calcium yttrium manganese oxide CaY3Mn4O12 (#6); r2SCAN+U; average volume per atom: 11 A^3/atom
barium bismuth iodide Ba4BiI3 (#13); r2SCAN+rVV10; average volume per atom: 43 A^3/atom
V12PdPt3 intermetallic (#47); r2SCAN meta-GGA; average volume per atom: 14 A^3/atom
L21 GdCu2In; r2SCAN meta-GGA; average volume per atom: 18 A^3/atom [measured: volume = 18.32 Å³/atom (diffraction)]
scandium tin telluride Sc3SnTe2 (#12); r2SCAN+rVV10; average volume per atom: 25 A^3/atom
Ti2Ta2NbB6 (Cmmm); r2SCAN meta-GGA; average volume per atom: 10 A^3/atom
TiPtGa2 intermetallic (#123); r2SCAN meta-GGA; average volume per atom: 15 A^3/atom
V5Ru2Ir intermetallic (#139); r2SCAN meta-GGA; average volume per atom: 13 A^3/atom
Rb8Au2O3 (C2/m); r2SCAN+rVV10; average volume per atom: 35 A^3/atom
sodium thallium cerium sulfide NaTl3Ce2S6 (#12); r2SCAN+rVV10; average volume per atom: 26 A^3/atom
potassium tantalum bromide K3TaBr8 (#186); r2SCAN+rVV10; average volume per atom: 33 A^3/atom
lead tungsten oxide Pb3WO6 (#14); r2SCAN+rVV10; average volume per atom: 17 A^3/atom
RbBi intermetallic (#14); r2SCAN+rVV10; average volume per atom: 44 A^3/atom
radium phosphide Ra3P4 (#43); r2SCAN+rVV10; average volume per atom: 32 A^3/atom
YNi3Al2 intermetallic (#191); r2SCAN meta-GGA; average volume per atom: 15 A^3/atom
Yb2MnS4 (Fd-3m); r2SCAN meta-GGA; average volume per atom: 23 A^3/atom
MgTiNi4 intermetallic (#216); r2SCAN meta-GGA; average volume per atom: 12 A^3/atom
Rb2NaTiCl6 (Immm); r2SCAN+U+rVV10; average volume per atom: 26 A^3/atom
Rb2PoAt6 (#87); r2SCAN+rVV10; average volume per atom: 47 A^3/atom
Pd8AsTe2 (#12); r2SCAN meta-GGA; average volume per atom: 17 A^3/atom
EuYbHg2Bi4 intermetallic (#107); r2SCAN+rVV10; average volume per atom: 28 A^3/atom
L21 HfMnRh2; r2SCAN meta-GGA; average volume per atom: 16 A^3/atom
CeMgTeO6 (#163); r2SCAN meta-GGA; average volume per atom: 13 A^3/atom
Sc4PdInGa2 intermetallic (#166); r2SCAN meta-GGA; average volume per atom: 19 A^3/atom
thallium actinium fluoride TlAcF4 (#141); r2SCAN meta-GGA; average volume per atom: 20 A^3/atom
strontium indium tin oxide Sr2InSnO6 (#14); r2SCAN meta-GGA; average volume per atom: 14 A^3/atom
Na2CrO4·4H2O (#14); r2SCAN meta-GGA; average volume per atom: 10 A^3/atom
lanthanum rhodium antimonide La3RhSb (#62); r2SCAN+rVV10; average volume per atom: 30 A^3/atom
barium plutonium zirconium oxide Ba3PuZr2O9 (#164); r2SCAN+U; average volume per atom: 16 A^3/atom
Ca4Al6WO16 (I-4); r2SCAN meta-GGA; average volume per atom: 15 A^3/atom [measured: Ca4Al6WO16 (I-43m): volume = 14.85 Å³/atom (diffraction)]
CaZn2(OH)6·2H2O (#14); r2SCAN meta-GGA; average volume per atom: 9 A^3/atom
Ba3Bi2InO9 (P-3m1); r2SCAN meta-GGA; average volume per atom: 16 A^3/atom